First-principles data

The (010) surface of InPb (C2/m, #12) (3.4 Å thick film) was studied in PBEsol, where its average DOS within approximately ±0.2 eV of the Fermi level equals 0.603 states/eV per atom. The (11-20) surface of TaNbMo3 (R3m, #160) (6.8 Å thick film) was studied in revPBE, where its average DOS within approximately ±0.2 eV of the Fermi level equals 1.099 states/eV per atom. The (110) surface of Pt2GeSi (P4mm, #99) (7.3 Å thick film) was studied in PBEsol, where its average DOS within approximately ±0.2 eV of the Fermi level equals 0.272 states/eV per atom. Within PBE, the (10-10) surface of cobalt aluminide (R-3m, #166) (6.3 Å thick film) is found to have an average DOS within approximately ±0.2 eV of the Fermi level of 0.975 states/eV per atom and a spin polarization around the Fermi energy of -37.66 %. The (001) surface of CoAl2 (I4/mmm, #139) (12.4 Å thick film) was studied in PBEsol, where its average DOS within approximately ±0.2 eV of the Fermi level equals 0.786 states/eV per atom. The (10-10) surface of LiZrTa (P63/mmc, #194) (16.5 Å thick film) was studied in optB86b-vdW, where its average DOS within approximately ±0.2 eV of the Fermi level equals 0.960 states/eV per atom. Within PBEsol, the (10-10) surface of TiNb3Ru6Al2 (P-3m1, #164) (3.8 Å thick film) is found to have an average DOS within approximately ±0.2 eV of the Fermi level of 0.898 states/eV per atom. Within PBEsol, the (110) surface of Mo (Im-3m) (11.2 Å film) is found to have an average DOS within approximately ±0.2 eV of the Fermi level of 0.836 states/eV per atom. Within LDA, the (10-10) surface of δ′-niobium nitride (P63/mmc, #194) (7.6 Å thick film) is found to have an average DOS within approximately ±0.2 eV of the Fermi level of 0.471 states/eV per atom. The (100) surface of ZrCuSiAs (P4/nmm) (3.6 Å film) was studied in LDA, where its average DOS within approximately ±0.2 eV of the Fermi level equals 0.693 states/eV per atom. Measurements on CrFeAs (P-62m) find an ordered moment of 1.38 μB (single crystal, for Cr, 2.5 K, single-crystal neutron diffraction). Within PBEsol, CrFeAs (P4/nmm, #129) (remark: doubtful) is found to have an average DOS within approximately ±0.2 eV of the Fermi level of 0.813 states/eV per atom, a spin polarization around the Fermi energy of 56.94 %, a largest atomic spin magnetic moment of 1.784 Bohr magnetons, a G_VRH of 90.24 GPa, an E_VRH of 231.5 GPa and an elastic stiffness coefficient c11 of 308.9 GPa. The (11-20) surface of Ga2CO (P3m1, #156) (5.0 Å thick film) was studied in PBEsol (remark: doubtful), where its average DOS within approximately ±0.2 eV of the Fermi level equals 0.154 states/eV per atom.